DFT results

r2SCAN run on monoclinic Ba3Ag2Si2 (space group C2/m) finished: (ρλ)_max (worst transport axis) = 97.0 ×10⁻¹⁶ Ω m²
r2SCAN run on SrLaRh2N2 (space group P-4m2) finished: compression modulus = 119 GPa
r2SCAN run on YAuGe (space group P-62m) (remark: metallic, and in good metals electrons carry most of the heat) finished: bulk modulus divided by modulus of rigidity = 1.96, longitudinal wave speed cL = 4.19 km s⁻¹, vt = 2.31 km s⁻¹, Debye velocity = 2.57 km s⁻¹, Debye temperature TD = 280 K, κ_min = 0.66 W/(m·K) [measured: YAuGe (P63mc): Debye temperature 289 K (calorimetric, T^3 term of the low-temperature specific heat)]
r²SCAN with spin–orbit coupling run on orthorhombic CaCo6Ga6 (space group Immm) finished: Ca orbital moment for magnetization along the b axis = -0.001 μ_B, Ca orbital moment for magnetization along the c axis = -0.003 μ_B
r2SCAN run on rhombohedral Hf3NbAl8 (space group R3m) finished: reflectance at 450 nm = 57 %, reflectance at 550 nm = 57 %, reflectance at 633 nm = 58 %, reflectance at 650 nm = 58 %
r²SCAN+U shifted to the HSE06 gap run on rhombohedral Na4FeIn3O8 (space group R-3m) finished: RI (long-wavelength limit) = 1.89, high-frequency dielectric constant ε∞ = 3.58, index of refraction n for 589 nm light = 1.94, optical birefringence (λ → ∞) = 0.104, birefringence (λ = 589 nm) = 0.118, constringence = 24
r2SCAN run on Sc2Ru3Cu (space group R-3m) finished: computed electronic band gap = 0.0 eV
r2SCAN run on tetragonal Ca2Rh5ZnSi2 (space group P4/mbm) finished: absorptive part of the interband relative permittivity at 3 eV = 9.7, absorptive part of the interband relative permittivity at 5 eV = 8.2
r²SCAN+U run on triclinic MgVP2O7 (space group P-1) finished: elastic constant C11 = 244 GPa, elastic constant C12 = 42.5 GPa, elastic constant C13 = 43.3 GPa, elastic constant C22 = 178 GPa, elastic constant C23 = 44.0 GPa, elastic constant C33 = 158 GPa
r²SCAN+U run on LaMoO4 (space group P4/nbm) finished: spacing between the uppermost valence band and the next one of like spin = 2.31 eV
r2SCAN run on Fe3B4 (space group Immm) finished: (ρλ)_max (worst transport axis) = 60.2 ×10⁻¹⁶ Ω m²
r²SCAN+rVV10 shifted to the HSE06 gap run on rhombohedral FrAcS2 (space group R-3m) finished: ordinary refractive index at 589 nm = 2.19, index of refraction for c-polarized light (589 nm) = 2.13